{"compound": "Ga2AlAs2Sb", "space_group": "Imm2", "system": "neutral As vacancy (V_As) (next to 4 Ga), simulation box of 30 atoms", "method": "PBE", "mean radial displacement of the defect's first coordination shell (positive outward) [Å]": -0.108, "maximum host-atom displacement [Å]": 0.561}
{"compound": "Co", "space_group": "Fm-3m", "system": "(111) surface, 10.0 Å film", "method": "LDA (VWN)", "electronic DOS in a window of about ±0.2 eV centered on the Fermi energy [states/eV per atom]": 1.159, "spin polarisation of the electronic states near the Fermi level [%]": -72.28, "largest local magnetic moment (spin contribution) [μB]": 1.710}
{"compound": "ordered Hf0.5Zr0.5O2", "space_group": "Pmmn", "system": "(100)-oriented surface, film thickness 7.1 Å", "method": "PET-OMat-S (machine-learned potential)", "γ_surf [J/m2]": 0.94}
{"compound": "α-Ga2O3", "space_group": "R-3c", "system": "(0001) surface, 9.0 Å film", "method": "HSE06@PBE", "CBM depth below vacuum [eV]": 3.61, "measured": "Ga2O3 (C2/m): electron affinity = 4 eV (approximate)"}
{"compound": "La2TiMoN4", "space_group": "P-6m2", "method": "PBEsol", "lattice parameter a [Å]": 3.149, "c [Å]": 11.70}
{"compound": "CrSi", "space_group": "P213", "system": "neutral H interstitial, 32-atom cell", "method": "PBEsol", "maximum host-atom displacement [Å]": 0.083}
{"compound": "Ge3C", "space_group": "R3m", "system": "neutral antisite Ge on the C sublattice (Ge_C), simulation box of 28 atoms", "method": "GFN1-xTB (tight binding)", "electronic DOS in a window of about ±0.4 eV centered on the Fermi energy [states/eV per atom]": 0.229}
{"compound": "PtSe2", "system": "sheet", "method": "PBE", "lattice parameter a [Å]": 3.745, "geometric thickness (center to center of the outermost atoms) [Å]": 2.622}
{"compound": "CoAl2", "space_group": "P-3m1", "system": "neutral Co vacancy (V_Co), simulation box of 27 atoms", "method": "rSCAN", "electronic DOS in a window of about ±0.4 eV centered on the Fermi energy [states/eV per atom]": 0.492, "spin polarisation of the electronic states near the Fermi level [%]": -20.66, "net magnetic moment of the simulation cell (spin only) [μB]": 6.171, "largest local magnetic moment (spin contribution) [μB]": 0.961}
{"compound": "C", "space_group": "R-3m", "system": "sheet, 2 ML", "method": "LDA", "remark": "doubtful", "work function φ [eV]": 4.49, "measured": "C (graphene, P63/mmc): work function = 4.6 eV (monolayer)"}
{"compound": "HgZn2SeTe2", "space_group": "P3m1", "system": "(11-20)-oriented surface, film thickness 6.4 Å", "method": "PBE", "E_vac − E_VBM [eV]": 5.13}
{"compound": "MoP", "space_group": "P-6m2", "system": "(11-20)-oriented surface, film thickness 4.8 Å", "method": "PBEsol", "remark": "doubtful", "electronic DOS in a window of about ±0.2 eV centered on the Fermi energy [states/eV per atom]": 0.397}